When the (100) surface plane of V-Mo compound VMo8 [I4/mmm] (9.3 Å thick layer) is calculated with r2SCAN+SOC, the surface energy is 3.48 J/m².

We ran r2SCAN+D3(BJ) on SrBi2O4 [C2/m] and found that its mean distance from Sr to its 7 nearest neighbours is 2.612 Å.

When Ti2MoWAg6Al6 [Fmmm] is calculated with HSE, the density of states within about 0.4 eV of the Fermi level is 0.518 states/eV per atom.

We ran r2SCAN+rVV10 on a neutral F-site vacancy (V_F) in Cs2RbFeF6 (cesium rubidium iron fluoride) [Fm-3m] (relative to the pure elements, supercell of 30 atoms) (remark: doubtful: it includes the strain energy of another functional's geometry) and found that its formation energy is 5.06 eV.

We ran GGA-PBEsol on a Ti atom occupying a Nb lattice site (Ti_Nb) in Nb-Ru-Ni compound NbRu2Ni [P4/mmm] (1 out of 8) and found that its substitution energy is -0.34 eV.

We ran PET-OMat-S (machine-learned potential) on a Br atom occupying a S lattice site (Br_S) (site 2 of 2) in MgCu2SiS3Se [Cm] (1 out of 12) and found that its substitution energy is 1.31 eV.

When ZrAg3S4 (zirconium silver sulfide) [P-43m] is calculated with r²SCAN, the lattice constant a is 6.097 Å.

We ran PBEsol+DMFT on Hf3Rh4In [R-3m] and found that its largest lasting moment of a d shell in the paramagnet is 0.081 μB and its largest instantaneous moment of a d shell is 1.233 μB.

When the (001) surface plane of Fe-Zn compound FeZn2 [I4_1/amd] (21.8 Å thick layer) is calculated with r²SCAN, the density of states within about 0.2 eV of the Fermi level is 0.422 states/eV per atom, the spin polarisation near the Fermi level is -28.15 % and the largest spin moment on one atom is 2.938 μB.

When a neutral Al-site vacancy (V_Al) (site 1 of 3) in Ga2Al3As4Sb [Imm2] (relative to the pure elements, supercell of 30 atoms) is calculated with HSE (remark: doubtful: it includes the strain energy of another functional's geometry), the formation energy is 4.81 eV.

When Ag8Sn [I4/mmm] is calculated with LDA (remark: doubtful), the density of states within about 0.4 eV of the Fermi level is 0.267 states/eV per atom.

When a neutral vanadium-on-Hf antisite in HfZrVS6 (hafnium zirconium vanadium sulfide) [R3] (relative to the pure elements, supercell of 36 atoms) is calculated with r2SCAN+D3(BJ)-ATM, the formation energy is 2.44 eV.

When CZSiS [Pmn2_1] is calculated with r2SCAN+rVV10, the theoretical widest gap near the Fermi level is 1.758 eV and the theoretical gap between filled and empty levels is 1.758 eV. Experimentally, Cu2ZnSiS4 (Pmn21) has a band gap of 3.04 eV (orthorhombic, wurtzite-derived).

When Ru5PdGa6 [Immm] is calculated with HSE (remark: doubtful: it includes the strain energy of another functional's geometry), the formation energy is -0.56 eV per atom.

When a neutral S-on-Te antisite (S_Te) (site 2 of 3) in Nb2W2S5Te3 [P3m1] (calculated in a cell of 36 atoms) is calculated with r2SCAN+D3(BJ), the mean outward shift of the defect site's first shell of neighbours is -0.049 Å and the largest shift of a host atom is 0.065 Å.

When a neutral Te-site vacancy (v_Te) (site 3 of 4) in Mo2VReTe8 (molybdenum vanadium rhenium telluride) [Imm2] (relative to the pure elements, supercell of 24 atoms) is calculated with rVV10, the formation energy is 2.69 eV.

When the Hf-Co-Al compound HfCoAl [P31m] is calculated with r2SCAN+rVV10, the density of states within about 0.4 eV of the Fermi level is 0.654 states/eV per atom.

When the (100) surface of Cs2CuMnCl6 [I4/mmm] (14.4 Å film) is calculated with r2SCAN+rVV10 (remark: doubtful: it includes the strain energy of another functional's geometry), the surface energy is 0.29 J/m².

When the Ga2BN2P (100) surface [Imm2] (9.6 Å thick layer) is calculated with HISS, the theoretical smallest direct gap is 3.131 eV.

When the (100) surface plane of Mg-La-Y compound Mg5LaY2 [I4/mmm] (13.2 Å thick layer) is calculated with HSE, the theoretical band gap is 0.00 eV.

When the (11-20) surface plane of NaAcTe2 (sodium actinium telluride) [R-3m] (7.1 Å thick layer) is calculated with GGA-PBEsol, the surface energy is 0.65 J/m².

When a 2D sheet of Ge2ZrF8 [C2/m] (3-layer) is calculated with rVV10, the electron affinity is 2.84 eV.

We ran GGA-PBEsol on YMnNiGe2 (yttrium manganese nickel germanide) [I-4m2] and found that its theoretical band gap is 0.00 eV.

When a Rh atom occupying a Si lattice site (Rh_Si) in wurtzite-stannite MgCu2SiSe4 (1 out of 4) is calculated with r²SCAN, the lattice constant a is 7.958 Å, the lattice constant b is 6.752 Å, the lattice constant c is 6.556 Å, the mean distance from the doped site to its 4 nearest neighbours is 2.392 Å and the change in volume per atom is 0.237 %.

When a neutral Cu interstitial in CsKMg2Sb2 [P4mm] (24-atom cell) is calculated with MS-B86bl, the theoretical widest gap near the Fermi level is 0.766 eV and the theoretical gap between filled and empty levels is 0.061 eV.

When hexagonal BaFeO3 is calculated with optPBE-vdW, the formation energy is -2.23 eV per atom.

When a neutral Si-site vacancy (V_Si) in B20 TcSi (calculated in a cell of 32 atoms) is calculated with HSE, the density of states within about 0.4 eV of the Fermi level is 0.520 states/eV per atom.

When a Pb atom occupying a Sb lattice site (Pb_Sb) in Zr5TaSb2 (zirconium tantalum antimonide) [C2/c] (1 out of 8) is calculated with r2SCAN+SOC, the density of states within about 0.4 eV of the Fermi level is 0.779 states/eV per atom.

When the Sr-Cu-Ga-Sn compound Sr2Cu4Ga3Sn [P-4m2] is calculated with rev-vdW-DF2, the density of states within about 0.4 eV of the Fermi level is 0.462 states/eV per atom.

We ran GGA-PBEsol on Sn substituting for Ga (site 3 of 3) in Ga7P6As [R3] (1 in 14) and found that its substitution energy is 1.74 eV.

We ran GGA-PBEsol on IrBiS (iridium bismuth sulfide) [Pca2_1] (remark: without LO-TO splitting) and found that its highest zone-center phonon frequency is 343 cm⁻¹. As measured, IrBiS (P213) has a highest zone-centre phonon of 328.8 cm⁻¹ (single crystal, 295 K, Raman).

When the (110) surface of VSnO4 [I41md] (4.6 Å film) is calculated with GAM, the net magnetic moment is 0.00 μB per atom.